Computed values

| Compound | Space group | Case | Method | Remark | Result | experiment |
|---|---|---|---|---|---|---|
| Al2 As1 Ga2 Sb3 | #6 | - | TPSS | doubtful: it includes the strain energy of another functional's geometry | E$_{form}$ -0.18 eV atom⁻¹ | - |
| potassium sodium tantalum oxide (KNaTa$_2$O$_6$) | #146 | - | r²SCAN | - | CBM effective mass 3.12 m_e | - |
| Ag1 Se2 Te1 | #139 | - | r2SCAN+D4 | doubtful: the cell and its end members may not have kept one structure | formation energy referenced to the Im$\bar{3}$m phases of AgTe$_3$ and AgSe$_3$ -29.44 meV per atom | - |
| tungsten molybdenum silicide (W$_3$MoSi$_8$) | #47 | neutral Si vacancy (next to 2 Mo, 5 Si and 3 W), 24-atom simulation cell | GGA-PBE | - | density of electronic states g(E) within roughly 0.4 eV on either side of the Fermi level 0.372 states/eV per atom | - |
| Hg2ZnTe2S | Cm | - | PET-MAD-S 1.6 (machine-learned potential) | - | compression modulus 46 GPa | - |
| orthorhombic dicalcium silicide | #62 | Na substitutional on Ca (4-fold site), 1 in every 16 substituted | DFT-LDA | doubtful: it includes the strain energy of another functional's geometry | substitutional energy 1.13 eV | - |
| 1T-vanadium(IV) telluride | #164 | two-dimensional structure, thickness 1 layer | PBE+D3(BJ) | - | cleavage energy E$_{cl}$ 0.62 J/m2 | - |
| Si4Ge3C | P-43m | neutral Ge vacancy, 32-atom cell, from the pure elements | MACE-MPA-0 (machine-learned potential) | - | formation energy E$_f$ 1.29 eV | - |
| Bi1 S1 Sb1 Te2 | #1 | neutral Bi vacancy (next to 3 S and 3 Te), 30-atom simulation cell | PBE+D3(BJ) | - | average outward displacement of the defect's nearest neighbors 0.017 angstrom; max. displacement of host atoms 0.491 angstrom | - |
| S3 Sb1 Tl3 | #160 | - | r²SCAN | - | a-axis lattice constant 9.678 angstrom; lattice constant c 7.514 angstrom | a = 9.519, c = 7.364 Å (diffraction) |
| Fe4SeS3 | - | sheet | GGA-PBE | - | E$_{form}$ -0.46 eV atom⁻¹ | - |
| hafnium titanium carbide (HfTiC$_2$) | #123 | (110) face, t$_{film}$ = 8.9 Å | GGA-PBEsol | - | work function φ 4.11 eV | - |
| orthorhombic tridymite (silicon(IV) oxide) | #20 | B substitutional on Si, 1 in every 12 substituted | GGA-PBEsol | - | a-axis lattice constant 4.952 angstrom; b 8.677 angstrom; lattice constant c 8.298 angstrom; average distance from the dopant site to its 4 nearest neighbors 1.453 angstrom; change in cell volume per atom -2.849 % | - |
| TaSTe | I-4m2 | - | GGA-PBE | doubtful | density of electronic states g(E) within roughly 0.4 eV on either side of the Fermi level 0.648 states/eV per atom | - |
| SiSn | Imm2 | - | PET-OMat-S (machine-learned potential) | - | E$_{form}$ 0.16 eV atom⁻¹ | - |
| tungsten molybdenum sulfide (WMoS$_4$) | #160 | - | rev-vdW-DF2 | - | theoretical largest spacing between adjacent energy levels near the Fermi level 0.799 eV; theoretical energy of the lowest unoccupied state relative to the highest occupied state 0.799 eV | Mo0.5W0.5S2 (R3m): band gap 2.2 eV (nanostructure, 1 layer, 295 K, scanning tunnelling spectroscopy) |
| δ′-dititanium nitride | - | C substitutional on N, 25% C substitution | DFT-LDA | - | density of electronic states g(E) within roughly 0.4 eV on either side of the Fermi level 0.524 states/eV per atom | - |
| Sb4 Se1 Te5 | #8 | two-dimensional structure, thickness 1 layer | PBE0@PBE | doubtful | EA 3.92 eV | - |
| titanium niobium boride (TiNbB$_2$) | #38 | Ta substitutional on Ti, 1 in every 7 substituted | r2SCAN+D3(BJ) | - | substitutional energy -0.06 eV | - |
| calcium nickel phosphide (CaNi$_2$P$_2$) | #139 | neutral Ca vacancy, relative to the pure elements, supercell of 25 atoms | GGA-PBEsol | - | formation energy E$_f$ 3.43 eV | - |
| K2S | Fm-3m | neutral K vacancy, 24-atom cell | GGA-PBEsol | - | average outward displacement of the defect's nearest neighbors 0.125 angstrom; max. displacement of host atoms 0.179 angstrom | - |
| ZrTaC2 | R-3m | neutral H interstitial, 28-atom cell | SCAN | - | density of electronic states g(E) within roughly 0.4 eV on either side of the Fermi level 0.260 states/eV per atom | - |
| H1 In1 O2 | #31 | (100) face, t$_{film}$ = 4.9 Å | SevenNet-0+D3(BJ) (machine-learned potential) | - | E$_{surf}$ 1.46 J/m2 | - |
| Ge2 N3 Na1 | #36 | (110) face, t$_{film}$ = 15.1 Å | HSE06@PBE | - | EA 2.34 eV | - |
| titanium(III) nitride | #139 | biaxially strained by +3.6% in the (001) plane | rSCAN | - | density of electronic states g(E) within roughly 0.4 eV on either side of the Fermi level 0.456 states/eV per atom | - |
| InAlAs2 | R3m | Ge substituting for In, under -1.2% of biaxial strain in the (0001) plane ({111} on the underlying cubic axes), 1 in 7 | GGA-PBE | - | substitutional energy 0.93 eV | - |
| magnesium mercury zinc sulfide (MgHgZn$_2$S$_4$) | #6 | - | GGA-PBEsol | - | direction-averaged hole mass m$_h$ (harmonic mean) 0.353 m_e; formation energy referenced to the R3m phases of HgZnS$_2$ and MgZnS$_2$ -1.362 meV per atom | - |
| MoRu3 | P63/mmc | (0001) surface, 8.6 Å film | GGA-PBEsol | - | work function φ 4.80 eV | - |
| In2Ga3As5 | C2 | - | GGA-PBEsol | - | minimum nearest-neighbour distance 2.464 angstrom | - |
| BaMn2P2 | I4/mmm | (101) surface, 7.3 Å film | PET-OMat-S (machine-learned potential) | - | E$_{surf}$ 1.07 J/m2 | - |
| Zn2SeTe | R3m | (11-20) surface, 6.2 Å film | DFT-LDA | - | theoretical minimum direct band gap 1.907 eV | bulk ZnSe0.5Te0.5 (alloy, F-43m): band gap 2.12 eV |
| RuRh intermetallic | #187 | (11$\bar{2}$0) face, t$_{film}$ = 6.7 Å | GGA-PBEsol | - | density of electronic states g(E) within roughly 0.2 eV on either side of the Fermi level 1.502 states/eV per atom | - |